Q: What does PBE give for a neutral P-on-Ni antisite (11-fold site) in Ni2P in P31m (27-atom cell)?
A: The mean outward shift of the defect site's first shell of neighbours is 0.037 Å and the largest shift of a host atom is 0.320 Å.

Task: estimate the r²SCAN+D3(BJ) result for AuAlGa in F-43m.
Answer: density of states within about 0.2 eV of the Fermi level 0.276 states/eV per atom and mean Fermi velocity 12.13 10⁵ m/s

Task: estimate the LDA result for the (11-20) surface of CuPt-ordered GaAlAs2 in R3m (8.1 Å film).
Answer: computed band gap 1.05 eV

Task: estimate the r2SCAN result for TiBrCl3 in P1 (remark: doubtful: it includes the strain energy of another functional's geometry).
Answer: energy of mixing from TiCl4 and TiBr4 in the C2/c structure 2.261 meV/atom

Task: estimate the PBE+D3(BJ) result for Bi2SeSCl2 in Pmc21.
Answer: hole mass (harmonic mean over directions) 0.839 m_e

Task: estimate the PBE result for the GeSi5 (11-20) surface in P3m1 (7.8 Å film, hydrogen-capped).
Answer: distance between the film's outermost nuclei other than H 5.905 Å and shortest distance between two atoms other than H 2.355 Å

Q: What does HSE06 give for a 2D sheet of SnSSe in C2/m (2 layers)?
A: The ionization potential is 6.69 eV.

Task: estimate the PBE result for Mn3Al in Fm-3m (remark: not the ground state).
Answer: lattice constant a 5.717 Å, density 6.817 g/cm³, mean distance to the nearest neighbour 2.476 Å and shortest distance between two atoms 2.476 Å
In the lab, Mn3Al (Fm-3m) shows a = 5.79 Å (film, 50 nm, X-ray diffraction).

Q: What does LDA give for a neutral vacancy on the Sc sublattice in ScGe2SbTe5 in P3m1 (36-atom cell, from the pure elements)?
A: The formation energy is 4.36 eV.

Q: What does PBE0@PBE give for the (100) surface of AlNO4 in P21 (7.8 Å film)?
A: The computed smallest direct gap is 5.021 eV.

Q: What does r2SCAN give for a (100) film of TiIrO4 (about 10 Å thick ({110} on the underlying tetragonal axes), with S for the outermost O)?
A: The computed band gap is 0.00 eV.

Task: estimate the r²SCAN+rVV10 result for a 2D sheet of Sn2Hf2S3Se5 in Cm (2 layers).
Answer: hole mass (harmonic mean over directions) 0.353 m_e